Simulation summary

Task: estimate the DFT-HSE06 result for ordered Cd₀.₅Hg₀.₅Se (Cm, #8).
Answer: theoretical electronic band gap 0.68 eV

Q: What does DFT-r2SCAN give for ScLaCN₂O₂ (P3m1, #156)?
A: The theoretical electronic band gap is 3.71 eV.

Q: What does DFT-HSE06 give for Cu4Si (I4/m) (+0.75% uniaxial strain along [001])?
A: The theoretical electronic band gap is 0.00 eV.

Task: estimate the HSE12s result for Sn₃TiS₅Se₃ (R3m, #160).
Answer: theoretical electronic band gap 1.05 eV

Q: What does DFT-r2SCAN give for Ba2CaSe3 (P-3m1)?
A: The theoretical electronic band gap is 2.29 eV.

Task: estimate the DFT-HSE06 result for wurtzite AlN (+0.5% [0001] uniaxial strain).
Answer: theoretical electronic band gap 5.63 eV
Measurements on unstrained AlN (wurtzite, P63mc) find a band gap of 6.28 eV (300 K).

Q: What does r2SCAN+rVV10 give for Ga₄PAs₂Sb (Pmm2, #25)?
A: The theoretical electronic band gap is 0.62 eV.

Q: What does HSE12s give for Al₆CdZn₂W₃ (Fmmm, #69)?
A: The theoretical electronic band gap is 0.00 eV.

Q: What does r2SCANh give for GaAl₄NAs₄ (I4̄, #82)?
A: The theoretical electronic band gap is 2.14 eV.

Task: estimate the DFT-HSE06 result for CuPdScGe₂ (I4̄m2, #119) ((001) in-plane biaxial strain of -2.4%).
Answer: theoretical electronic band gap 0.00 eV

Q: What does r2SCAN+rVV10 give for N (P6₃/mmc, #194)?
A: The theoretical electronic band gap is 7.20 eV.
Measurements on N2 (Pa-3) find an optical gap of 8.5 eV (film, 6 K, VUV absorption).

Q: What does DFT (LDA) give for Ca₃S₂Se (Immm, #71)?
A: The theoretical electronic band gap is 1.81 eV.